Calculated properties

crystal; space group; case; method; remark; result; measured
intermetallic CaHg5Zn2; No. 71; -; r2SCAN; -; magnetization M 0.0 μB per atom; -
ScOBr; Pmmn; -; r2SCAN+D4; or more; "effective electron mass mn* in the direction of largest mass 50 m_e; largest principal effective mass of holes 50 m_e"; -
tantalum tin hydride Ta3SnH2; No. 155; -; r2SCAN; -; atomic volume 13 A^3/atom; -
intermetallic LiZn2Ga; No. 225; -; PBE; -; magnetization M 0.0 μB per atom; -
CsB(OH)4; P4212; -; r2SCAN; -; heat of formation -1.6 eV/atom; -
chalcopyrite lithium thioindate; -; -; r2SCAN; -; "density 3.37 g/cm3; signed distance to the hull of all other phases (positive above) -63 meV per atom"; LiInS2 (Pna21): density = 3.44 g/cm³ (single crystal, annealed, rose-coloured)
intermetallic LaScZn2; No. 123; nonmagnetic calculation; r2SCAN; -; heat of formation -0.3 eV/atom; -
sodium tin antimonide Na5SnSb4; No. 83; -; r2SCAN+rVV10; -; "density 4.72 g/cm3; signed distance to the hull of all other phases (positive above) 54 meV per atom; E_coh per atom 2.41 eV/atom; density of states at the Fermi energy 0.30 per eV per atom"; -
Li2TiO3; C2/m; -; HSE06; -; heat of formation -2.8 eV/atom; Li2TiO3 (C2/c): formation enthalpy = -1670.7 kJ/mol (298.15 K)
magnesium zinc oxide MgZn2O3; No. 36; -; HSE06; -; magnetization M 0.0 μB per atom; -
strontium nickel aluminum silicide SrNiAl2Si; No. 107; -; linear response in PBEsol; -; electron-phonon coupling constant 0.31; -
Rb2Zn2AsP; No. 187; -; r2SCAN+rVV10; -; computed E_gap 0.7 eV; -
cesium gold fluoride CsAuF3; No. 139; -; DD-RSH-CAM with spin-orbit coupling; -; computed E_gap 2.1 eV; -
titanium molybdenum germanide Ti2MoGe; No. 225; -; r2SCAN; -; atomic volume 15 A^3/atom; -
Zn3Ge5As8; No. 81; -; r2SCAN; -; heat of formation -0.1 eV/atom; -
calcium copper hydride Ca2CuH6; No. 139; -; r2SCAN; -; atomic volume 9 A^3/atom; -
Ti7C3O5; No. 156; -; r2SCAN+rVV10; -; heat of formation -2.2 eV/atom; -
antimony trioxide (Sb2O3); No. 62; -; r2SCAN; -; high-frequency dielectric constant ε∞ (r2SCAN) 4.37; -
LiTm2AsS2; R3m; temperature: 300; Boltzmann equation in PET-OMat, on a structure that the potential relaxed and DFT didn't; -; "wave-like tunneling fraction of κL at 300 K from the Boltzmann transport equation with a machine learning potential 2 %; MLIP-BTE ratio of four-phonon to total scattering for heat-conducting modes at T = 300 K 7 %; MLIP-BTE mean free path Λ50 at 50% thermal conductivity accumulation at 300 K 45.7 nm"; -
barium beryllium chloride BaBeCl4; No. 12; -; r2SCAN+rVV10; -; "density 3.06 g/cm3; E_coh per atom 4.27 eV/atom"; -
rock-salt silver bromide; No. 225; -; optB86b-vdW; -; atomic volume 24 A^3/atom; volume = 24.04 Å³/atom (diffraction)
SeIBr2; No. 44; -; r2SCAN; -; atomic volume 36 A^3/atom; -
potassium tungstate (K2WO4); No. 12; -; r2SCAN; -; "density 4.23 g/cm3; signed distance to the hull of all other phases (positive above) -105 meV per atom; E_coh per atom 5.38 eV/atom"; density = 4.208 g/cm³ (monoclinic)
LaRu4B4; P42/n; -; r2SCAN; -; atomic volume 13 A^3/atom; volume = 12.68 Å³/atom (diffraction)